Computed values

LDA gives Hg2O [Pn-3m] (remark: without LO-TO splitting) a highest-frequency Γ mode without LO–TO splitting of 359 1/cm.

PBE predicts that MnFePtNi [Pmmm] (+1.5% biaxial strain in the (001) plane, other dimensions held) has an electronic DOS in a window of about ±0.2 eV centered on the Fermi energy of 1.052 states/eV per atom, a mean magnitude of the group velocity on the Fermi surface of 2.952 10⁵ m/s, a spin polarization near EF of -52.00 %, a maximum local spin moment of 3.421 μ_B, a strain energy Es of 6.332 meV/atom and a mean in-plane stress (negative in compression) of 5.092 GPa.

PBE gives thortveitite (Sc2Si2O7) [C2/m] (-1% biaxial strain in the (001) plane) a calculated Eg (direct) of 4.479 eV.

r2SCAN predicts that Cu2Cr3SbO8 [R-3m] has a magnetization M of 0.00 μ_B/atom.

r2SCAN gives WNbO4 [Cmmm] (remark: doubtful: it includes the strain energy of another functional's geometry) a formation enthalpy of -2.30 eV/atom.

SevenNet-l3i5 (machine-learned potential) gives Ag2NiSn [Pmm2] (+3% biaxial strain in the (001) plane) a volume per atom of 17.5 Å^3/atom.

SevenNet-l3i5 (machine-learned potential) predicts that zinc-blende cadmium sulfide [F-43m] (+2% uniaxial strain along [111]) has a strain energy Es of 1.977 meV/atom and a stress along the uniaxial loading direction (positive for tension) of 1.243 GPa.

CHGNet 0.3.0 (machine-learned potential) gives CoAgAl [P3m1] (+0.8% biaxial strain in the (0001) plane) a strain energy Es of 1.185 meV/atom and a mean in-plane stress (negative in compression) of 1.718 GPa.

PBE0@PBE gives KSrCO3F [P-6m2] a calculated E_gap of 6.62 eV. As measured, it has an optical gap of 6.36 eV (single crystal, UV transmission cut-off wavelength).

PBE gives hexagonal perovskite cesium magnesium chloride (+0.5% biaxial strain in the (0001) plane) a wavenumber of the lowest-lying optical phonon at the Brillouin zone centre (negative if imaginary) of 28.97 1/cm and an average electronic part of the relative permittivity of 2.607.

PBE+D3(BJ) predicts that RbKH4N2 [Pm] (+1.5% uniaxial strain along [100], other dimensions held) has a CBM effective mass of 0.41 m₀.

MACE-MPA-0 (machine-learned potential) gives SrCaPbTiO6 [I-4] (-0.75% biaxial strain in the (001) plane) a volume per atom of 13.2 Å^3/atom.

LDA gives InGaAlN3 [P3m1] (+1.5% biaxial strain in the (11-20) plane) a calculated E_gap of 0.88 eV.

MACE-MPA-0 (machine-learned potential) predicts that TiAlCo4 [F-43m] (remark: without LO-TO splitting) has a highest-frequency Γ mode without LO–TO splitting of 378 1/cm.

PBE predicts that BaAg2TiSe4 [I222] (-3% biaxial strain in the (010) plane) has a strain energy Es of 7.169 meV/atom and a mean in-plane stress (negative in compression) of -1.360 GPa.

r2SCAN predicts that CePdGa6 [P4/mmm] (-3% biaxial strain in the (100) plane) has a volume per atom of 17.9 Å^3/atom.